Computed values

- NaAlO$_2$ (No. 122): GGA-PBEsol formation energy per atom -2.59 eV per atom; vs measured: NaAlO2 (Pna21): formation enthalpy = -1133 kJ/mol, or -2.936 eV/atom (298 K)
- CaCd$_3$O$_4$ (No. 221): LDA (remark: doubtful: it includes the strain energy of another functional's geometry) formation energy per atom -1.77 eV per atom
- HfV$_2$C$_3$ (No. 164): BEEF-vdW formation energy per atom -0.57 eV per atom
- Cs$_2$Zn$_2$SnTe$_4$ (No. 12): LDA formation energy per atom -0.65 eV per atom
- Y$_3$ZnGa$_3$Ge$_2$ (No. 189): MACE-MPA-0 (machine-learned potential) formation energy per atom -0.64 eV per atom
- HgPb3S3Se (Pmmm): HSE06 formation energy per atom -0.41 eV per atom
- Au$_2$Ag$_8$InSn (No. 8): HSE06 formation energy per atom -0.03 eV per atom
- YScCTe (P63mc): mBEEF formation energy per atom -1.00 eV per atom
- ordered Cs$_{0.5}$Na$_{0.5}$S (No. 44): GAM formation energy per atom -0.70 eV per atom
- MgBe2Se3 (Cc): PET-OMat-S (machine-learned potential) formation energy per atom -0.91 eV per atom
- Na$_2$LiAu$_3$C$_6$ (No. 155): GGA-PBEsol formation energy per atom 0.34 eV per atom
- Mg2Hg2SeTe3 (P-4m2): r²SCAN formation energy per atom -0.63 eV per atom
- Li$_2$GeSe$_3$ (No. 44): BLYP formation energy per atom -0.86 eV per atom
- ordered Zn$_{0.5}$Cd$_{0.5}$P$_2$ (No. 7): BEEF-vdW formation energy per atom -0.17 eV per atom
- AgGaZn5 (P4/mmm): N12 formation energy per atom 0.09 eV per atom
- CaAl$_4$O$_7$ (No. 15): r2SCAN+D3(BJ)-ATM (remark: doubtful: it includes the strain energy of another functional's geometry) formation energy per atom -3.34 eV per atom; vs measured: formation enthalpy = -4026 kJ/mol (298 K, Barin's thermochemical tables)